Calculated properties

Al$_7$PAs$_2$Sb$_4$ (R3m, No. 160) by r2SCAN -> lattice parameter a 4.197 Å, length of lattice vector c 72.18 Å, mass density 3.876 g/cm3, average nearest-neighbor distance 2.525 Å
Mo$_2$Cr$_2$C$_3$ (C2/m, No. 12), uniaxially strained by -1.5% along [010] by r2SCAN -> lattice parameter a 10.14 Å, b lattice parameter 2.978 Å, length of lattice vector c 5.091 Å, mass density 7.498 g/cm3, average nearest-neighbor distance 1.993 Å, shortest C nearest-neighbour distance 1.942 Å
Zr$_6$In$_2$N (P4/mmm, No. 123), uniaxially strained by -0.5% along [110] by r2SCAN -> lattice parameter a 4.484 Å, length of lattice vector c 9.012 Å, mass density 7.248 g/cm3, average nearest-neighbor distance 2.661 Å, shortest Zr nearest-neighbour distance 2.242 Å, longest Zr–X distance (X = first-shell neighbor) 3.181 Å
Mg$_2$ScNi$_9$ (R$\bar{3}$m, No. 166) by PBEsol -> lattice parameter a 4.711 Å, length of lattice vector c 23.32 Å, mass density 6.909 g/cm3, average nearest-neighbor distance 2.446 Å
silver(II) hexafluoroantimonate (P$\bar{1}$, No. 2), biaxially strained by +0.8% in the (001) plane by r2SCAN+D3(BJ) -> lattice parameter a 5.117 Å, b lattice parameter 5.468 Å, length of lattice vector c 8.559 Å, mass density 4.521 g/cm3, average nearest-neighbor distance 1.912 Å, shortest Ag nearest-neighbour distance 2.114 Å; vs measured: AgSb2F12 (P-1): a = 5.224, b = 5.467, c = 8.779 Å (single crystal, single-crystal X-ray diffraction, on the paper's own axes)
Ti$_3$Co$_2$NiSi$_3$ (Cm, No. 8), biaxially strained by +1.5% in the (001) plane by r2SCAN -> lattice parameter a 13.35 Å, b lattice parameter 3.869 Å, length of lattice vector c 5.643 Å, mass density 5.148 g/cm3, average nearest-neighbor distance 2.374 Å, shortest Co nearest-neighbour distance 2.337 Å
C$_{28}$H$_{30}$O$_2$S$_2$ (P$\bar{1}$, No. 2), under 4 GPa pressure by HSE06+D3 -> lattice parameter a 4.548 Å, b lattice parameter 7.536 Å, length of lattice vector c 14.28 Å, mass density 1.586 g/cm3, average nearest-neighbor distance 1.163 Å, shortest O nearest-neighbour distance 1.215 Å; vs measured: C28H30O2S2 (P-1): a = 5.118, b = 7.873, c = 15.815 Å (single crystal, 293 K, single-crystal X-ray diffraction, on the paper's own axes)
NbMoTi2O8 (C222), -3% biaxial strain in the (001) plane by r2SCAN -> lattice parameter a 5.329 Å, b lattice parameter 9.498 Å, length of lattice vector c 5.694 Å, mass density 4.755 g/cm3, average nearest-neighbor distance 1.964 Å, shortest Nb nearest-neighbour distance 1.950 Å
Zr$_5$Mo (Cmmm, No. 65), under 16 GPa pressure by r2SCAN -> lattice parameter a 4.815 Å, b lattice parameter 14.69 Å, length of lattice vector c 3.265 Å, mass density 7.937 g/cm3, average nearest-neighbor distance 2.811 Å, mean distance d$_{avg}$ of the 14 nearest atoms from the Zr site 3.140 Å
Ca$_2$LaPt$_2$PdGa$_3$ (Amm2, No. 38), under 3 GPa pressure by r2SCAN (remark: doubtful: the k-mesh, or the interpolation on it, may be too coarse) -> lattice parameter a 4.090 Å, b lattice parameter 12.33 Å, length of lattice vector c 7.075 Å
Co$_3$NiIn$_{12}$ (Amm2, No. 38), under 3 GPa pressure by r2SCAN -> lattice parameter a 7.009 Å, b lattice parameter 9.552 Å, length of lattice vector c 9.530 Å, mass density 8.397 g/cm3, average nearest-neighbor distance 2.574 Å, shortest Co nearest-neighbour distance 2.559 Å
matlockite-type BaFBr (P4/nmm, No. 129) by PBEsol -> lattice parameter a 4.471 Å, length of lattice vector c 7.406 Å, mass density 5.298 g/cm3, average nearest-neighbor distance 2.893 Å; vs measured: a = 4.503, c = 7.435 Å (PbFCl type), density = 4.96 g/cm³ (291 K)
Ni$_5$Cu$_7$ (P3m1, No. 156), under 4.5 GPa pressure by PBEsol -> lattice parameter a 2.465 Å, length of lattice vector c 24.32 Å, mass density 9.579 g/cm3, average nearest-neighbor distance 2.451 Å, shortest Ni nearest-neighbour distance 2.422 Å, longest Ni–X distance (X = first-shell neighbor) 2.478 Å
Mg3LuSc2N3O3 (C2/m) by r2SCAN -> lattice parameter a 9.859 Å, b lattice parameter 4.481 Å, length of lattice vector c 6.269 Å, mass density 5.381 g/cm3, average nearest-neighbor distance 2.183 Å, angle β between the conventional lattice vectors a and c 107.6 deg
TiTaNbN$_3$ (P3m1, No. 156) by r2SCAN -> lattice parameter a 3.054 Å, length of lattice vector c 7.673 Å, mass density 9.745 g/cm3, average nearest-neighbor distance 2.157 Å
hafnium triselenide (P2$_1$/m, No. 11), uniaxially strained by -1.5% along [010] by HSE06+D3 -> lattice parameter a 5.379 Å, b lattice parameter 3.654 Å, length of lattice vector c 9.644 Å, mass density 7.338 g/cm3, average nearest-neighbor distance 2.516 Å, shortest Se nearest-neighbour distance 2.345 Å; vs measured: HfSe3 (P21/m): a = 5.379 Å (295 K, powder X-ray diffraction, on the paper's own axes)